Computed values

Q: What does LDA give for a neutral B self-interstitial in orthorhombic dinickel boride (Pnma, No. 62) (24-atom cell, Ni-rich) (remark: doubtful: it includes the strain energy of another functional's geometry)?
A: The defect formation energy is 1.27 eV.

Q: What does BEEF-vdW give for a (10-10)-oriented surface of hexagonal YbNiAl (P-62m, No. 189) (5.7 Å film) (remark: 4f levels left out)?
A: The computed E<sub>g</sub> is 0.00 eV.

Q: What does PBEsol give for a Mg-on-Ag substitution in tetragonal NbAgIn<sub>2</sub> (P4/mmm, No. 123) (1 in 8)?
A: The substitutional energy is 0.12 eV.

Task: estimate the LDA result for orthorhombic MgCdSTe (I2<sub>1</sub>2<sub>1</sub>2<sub>1</sub>, No. 24).
Answer: computed largest eigenvalue gap in the neighborhood of the Fermi level 1.050 eV and computed energy gap between occupied and unoccupied states 1.050 eV

Q: What does HSE06 give for a neutral Se interstitial in Ca4MgSe5 (R-3m) (40-atom cell)?
A: The computed largest eigenvalue gap in the neighborhood of the Fermi level is 1.985 eV and the computed energy gap between occupied and unoccupied states is 1.985 eV.

Task: estimate the SCAN result for a 2D slab of orthorhombic AuGaTe<sub>2</sub> (Ibam, No. 72) (2 layers).
Answer: effective mass of electrons 0.15 m₀

Task: estimate the PBEsol result for a neutral La-site vacancy (14-fold site) in tetragonal La<sub>2</sub>O (P4/mmm, No. 123) (24-atom cell).
Answer: DOS near E<sub>F</sub> (about ±0.4 eV) 0.901 states/eV per atom

Task: estimate the PET-OMat-S (machine-learned potential) result for NiPtLi12 (P2/m).
Answer: formation energy -0.10 eV/atom

Q: What does PBEsol give for a Bi-on-Ge substitution in tetragonal MnGe<sub>2</sub> (I4/mcm, No. 140) (1 in 16)?
A: The lattice parameter a is 5.917 angstrom, the lattice parameter c is 4.988 angstrom, the average bond length at the dopant site (15 nearest neighbors) is 2.982 angstrom and the volume change per atom is 3.276 %.

Task: estimate the HISS result for a Pd-on-Mg substitution in wurtzite-derived Mg<sub>2</sub>PN<sub>3</sub> (1 in 12).
Answer: computed largest eigenvalue gap in the neighborhood of the Fermi level 3.324 eV and computed energy gap between occupied and unoccupied states 3.324 eV
Measurements on undoped Mg2PN3 (Cmc21) find a band gap of 5.3 eV (powder, N K-edge X-ray emission and absorption spectroscopy).

Task: estimate the PBEsol result for Ti2V2C3 (C2/m).
Answer: volume 10.5 Å³ per atom

Q: What does r²SCAN give for trigonal TaWN (P31m, No. 157)?
A: The DOS near E<sub>F</sub> (about ±0.4 eV) is 0.434 states/eV per atom.

Task: estimate the WC result for C substituting for N in Ba3Si6N2O12 (P-3) (1 in 4) (remark: doubtful: it includes the strain energy of another functional's geometry).
Answer: substitutional energy 4.55 eV

Q: What does r²SCAN give for a (110)-oriented surface of tetragonal MnPd<sub>4</sub>Al<sub>5</sub> (P4/mmm, No. 123) (8.5 Å film)?
A: The DOS near E<sub>F</sub> (about ±0.2 eV) is 0.397 states/eV per atom, the spin polarization ratio near the Fermi energy is -9.75 % and the max. atomic spin moment m<sub>s</sub> is 3.864 μB.

Task: estimate the SevenNet-l3i5 (machine-learned potential) result for trigonal Pt<sub>8</sub>Ag (P-31m, No. 162).
Answer: formation energy 0.01 eV/atom

Q: What does r²SCAN+D3(BJ)-ATM give for a neutral Ba-site vacancy in trigonal barium cuprate (P3<sub>1</sub>21, No. 152) (36-atom cell)?
A: The DOS near E<sub>F</sub> (about ±0.4 eV) is 0.500 states/eV per atom.